DFT results

At the PET-OMat-S (machine-learned potential) level, SrPbSnTiO₆ [I4̄, #82] shows an average volume per atom of 13.1 Å³/atom. At the DFT-LDA level, RbVNiO₆ (rubidium vanadium nickel oxide) [Imma, #74] shows an E_form of -1.56 eV atom⁻¹. At the PW91 level, InGa2AlAs4 [P-4m2] (-3.6% uniaxial strain along [100]) shows an energy relative to the unstrained structure of 10.36 meV/atom and a uniaxial stress (tension positive) of -3.679 GPa. At the PET-OMat-S+D3(BJ) (machine-learned potential) level, PbCdI4 [P3m1] shows an E_form of -0.90 eV atom⁻¹. At the GGA-PBE level, GaAlAs₂ (gallium aluminum arsenide) [Pmn2₁, #31] shows a ρ_calc of 4.327 g cm⁻³, a nearest-neighbor distance averaged over all atoms of 2.481 Å, an a-axis lattice constant of 4.050 Å, a lattice constant b of 7.010 Å, a length of lattice vector c of 6.665 Å and an As-site bond length averaged over the 4 nearest neighbours of 2.486 Å. At the Stillinger-Weber (force field) level, a sheet of WSeTe (ε_biax = -2% in plane) (remark: without LO-TO splitting) shows a highest Γ-point phonon frequency of 342 cm⁻¹. At the DFT-LDA level, NiCo3Si8 [Cmmm] (remark: doubtful: it includes the strain energy of another functional's geometry) shows an E_form of -0.60 eV atom⁻¹. According to GGA-PBE, TiZrN2 [P4/mmm] (at 8 GPa) has a density of electronic states g(E) within roughly 0.2 eV on either side of the Fermi level of 0.408 states/eV per atom and an average band velocity magnitude at E_F of 7.429 10⁵ m/s. According to PBE+D3(BJ), InGa₃Se₂S₂ [P3m1, #156] (uniaxial [112̄0] strain of -1%) has an a-axis lattice constant of 3.744 Å, a length of lattice vector c of 15.98 Å, a ρ_calc of 4.703 g cm⁻³, a nearest-neighbor distance averaged over all atoms of 2.459 Å, a minimum first-shell coordination distance d_min of In of 2.594 Å and a distance from In to its farthest first-shell neighbor of 2.613 Å. According to GGA-PBEsol, a sheet of GeS has an ionization potential of 4.61 eV. At the CHGNet 0.3.0 (machine-learned potential) level, SnGe₃Si₂N₈ [Pm, #6] (-0.8% equibiaxial strain in (001)) shows an energy relative to the unstrained structure of 1.123 meV/atom and a mean in-plane stress σ_∥ (positive = tensile) of -1.736 GPa. According to CHGNet 0.3.0 (machine-learned potential), pyrite-type PdSb₂ (uniaxial [110] strain of -1%) has an energy relative to the unstrained structure of 0.140 meV/atom and a uniaxial stress (tension positive) of -0.163 GPa. At the GLLB-SC level, CaCd₂ZnO₄ (calcium cadmium zinc oxide) [Pm, #6] ([010], [001] shear strain component = +1.2%) shows a calculated E_g^dir of 2.264 eV. In experiments on unstrained Bi2O2Se (tetragonal layered, I4/mmm), a = 3.88, c = 12.16 Å. According to GGA-PBE, Bi₂O₂Se [I4/mmm, #139] (uniaxial [001] strain of -0.75%) has an a-axis lattice constant of 3.930 Å, a length of lattice vector c of 12.30 Å, a ρ_calc of 9.248 g cm⁻³, a nearest-neighbor distance averaged over all atoms of 2.534 Å, a minimum first-shell coordination distance d_min of Bi of 2.340 Å and a distance from Bi to its farthest first-shell neighbor of 2.340 Å. According to PBE0, HfSn₃O₈ (hafnium tin oxide) [Pm, #6] (uniaxial [100] strain of +0.8%) has a calculated E_g^dir of 4.707 eV. Experimentally, Cr2O3(H2O) (phase not stated) has a formation enthalpy of -360 kcal/mol (298 K). According to r²SCAN, HCrO₂ [I4/m, #87] has an E_form of -1.84 eV atom⁻¹. At the SCAN level, KAlF₄ (potassium aluminum fluoride) [I4̄m2, #119] shows an E_form of -3.54 eV atom⁻¹. According to GGA-PBEsol, Ti₃Hf₂CrN₆ (titanium hafnium chromium nitride) [P6̄, #174] has an average volume per atom of 10.8 Å³/atom. At the r²SCAN level, K₃Sb₂Cl₉ [P321, #150] shows a direction-averaged hole mass m_h (harmonic mean) of 0.806 mₑ. According to GGA-PBEsol, a sheet of BiSbSe₂Te (uniaxially strained by +4% along a shortest lattice vector, transverse dimensions unchanged) has a nearest-neighbor distance averaged over all atoms of 2.882 Å, a vertical height h between the lowest and highest atoms of 7.036 Å, a minimum first-shell coordination distance d_min of Te of 3.142 Å and a distance from Te to its farthest first-shell neighbor of 3.228 Å. Measurements on MnPdGe (P-62m) find a saturation moment per atom of 1.167 μB (powder, 6 K, saturation magnetization). According to GGA-PBE, MnPdGe [P-62m] (spins alternating (0001) planes) has a net spin moment of 0.00 μB per atom. In experiments on CuO (C2/c), the volume is 9.85 Å³/atom (diffraction). At the GGA-PBE level, NaCl-type CuO shows an average volume per atom of 9.6 Å³/atom. At the RPBE level, the Pt-Ni-Cu-Al compound Pt₂NiCuAl₅ [P3m1, #156] (under an applied pressure of 3 GPa) shows an average volume per atom of 16.7 Å³/atom. According to r²SCAN, Ti2TaNbCo8 [R3m] has a calculated bandgap energy of 0.00 eV. At the GGA-PBEsol level, a sheet of Sn₄S₂SeTe (keeping the Ge₄S₂SeTe lattice) (remark: doubtful) shows an ionization potential of 4.22 eV. According to GW (G0W0 from PBE), Na3Cu5O4 [Cm] (-2.4% biaxial strain in the (001) plane) has a calculated bandgap energy of 1.83 eV. Experiment gives TiAg (P4/mmm) a volume of 17.17 Å³/atom (diffraction). At the GGA-PBEsol level, B11 TiAg shows an average volume per atom of 16.6 Å³/atom. According to PBE+D3(BJ), TaWMo₂Se₈ (tantalum tungsten molybdenum selenide) [P6̄m2, #187] has an E_form of -0.67 eV atom⁻¹. At the GFN1-xTB (tight binding) level, bcc Pd shows an energy relative to fcc of 21.09 meV/atom. According to SevenNet-0 (machine-learned potential), ZnSiN2 [P-6m2] (remark: doubtful: it includes the strain energy of another functional's geometry) has an E_form of 0.27 eV atom⁻¹. At the PET-OMat-S (machine-learned potential) level, Pb2ZrSnO6 [I4mm] shows an average volume per atom of 14.6 Å³/atom. At the DFT-LDA level, Cs2SnCdCl6 [P4/mmm] (on the lattice of Cs2SnGeCl6) (remark: without LO-TO splitting) shows a highest Γ-point phonon frequency of 259 cm⁻¹.